First-principles data

Calculations on Sr2Mg (I4/mmm) with DFT (PBE) yield a magnetization M of 0.00 Bohr magnetons per atom.
Calculations on CsNb2HO5 (P2) with DFT (r2SCAN) yield a magnetization M of 0.00 Bohr magnetons per atom.
With DFT (r2SCAN), we obtain for Cs2Al2As2O7 (Imm2) an E_f of -2.31 eV per atom.
Calculations on Zn3In2O6 (R3m) with hybrid DFT (HSE06) yield an assured HSE06 electron DOS effective mass of 0.25 m_0 and a minimum vertical separation between the two lowest conduction bands near the CBM (HSE06, up to 5 eV) of 1.46 eV.
With DFT (PBEsol), we obtain for CsZnAlS3 (Amm2) a ρ of 3.70 g/cm3.
With DFT (r2SCAN), we obtain for ScZr2O5Br (P21/m) an electronic contribution to the dielectric constant of 4.45.
When SrPt5 (P6/mmm) is measured, the volume is 18.35 Å³/atom (diffraction). Calculations on SrPt5 (P6/mmm) with DFT (r2SCAN) yield a volume of 18.8 Å3/atom.
Calculations on Cs2AgGeBr4Cl2 (I4/mmm) with DFT (PBEsol) yield a logarithmic average phonon frequency ω_log of 7.8 meV, a London magnetic penetration depth of the defect-free crystal of 107 nm, an intrinsic coherence length ξ_0 of 250 nm, a spread of SC gap Δ(k) over the FS of 51 % and an electron–phonon coupling constant times mean square phonon energy of 72 meV².
Calculations on Heusler CuAuZn2 (Fm-3m) with DFT (r2SCAN) yield an E_f of -0.15 eV per atom.
With DFT (r2SCAN), we obtain for HfTi3Sn2 (P-6m2) a ρ of 8.15 g/cm3, an E_compound − E_competing phases of 38 meV per atom, an atomization energy per atom of 4.87 eV per atom and a total DOS at the Fermi energy of 0.09 per eV per atom.
With r²SCAN+rVV10, we obtain for YSeS (P4/nmm) a volume of 21.1 Å3/atom.
With DFT (r2SCAN), we obtain for YbNi2GeP (I4mm) a bulk resistivity at room temperature of 17.8 micro-ohm cm.